Ba₂PdNiSb₂ (space group P6̄m2, hexagonal) | r²SCAN | heat of formation -0.87 eV per atom
Ni₃ZnAl₂ (space group P4/mmm, tetragonal) | vdW-DF-C09 (remark: doubtful: it includes the strain energy of another functional's geometry) | heat of formation -0.53 eV per atom
Heusler TiCo₂Al | PET-OMat-S (machine-learned potential) | heat of formation -0.62 eV per atom [lab value: formation enthalpy = -220 kJ/mol (powder, 298 K, high-temperature direct synthesis calorimetry)]
Sc₃TiPd₁₂ (space group P3̄m1, trigonal) | PBEsol | heat of formation -0.80 eV per atom
CoCu (space group Pm3̄m, cubic) | r²SCAN (remark: doubtful: it includes the strain energy of another functional's geometry) | heat of formation 0.31 eV per atom
Sc₈Ge₂N₂Se₃S (space group C2/m, monoclinic) | PET-OMAD-S (machine-learned potential) | heat of formation -1.49 eV per atom
Ag₂GeSSe₂ (space group Cmc2₁, orthorhombic) | PET-OMAD-S (machine-learned potential) | heat of formation -0.17 eV per atom
Ir₂NiAg₃ (space group C2/m, monoclinic) | LDA (remark: doubtful: it includes the strain energy of another functional's geometry) | heat of formation 0.35 eV per atom
RbV₄O₉ (space group Ama2, orthorhombic) | PBE+U | heat of formation -2.44 eV per atom
Au₃PS₄ (space group P4̄3m, cubic) | PET-OMAD-S (machine-learned potential) | heat of formation 0.04 eV per atom
HgAlInSe2Te2 (space group C2) | HSE06 | heat of formation -0.58 eV per atom
Zr3S (space group P6322) | PBEsol | heat of formation -0.84 eV per atom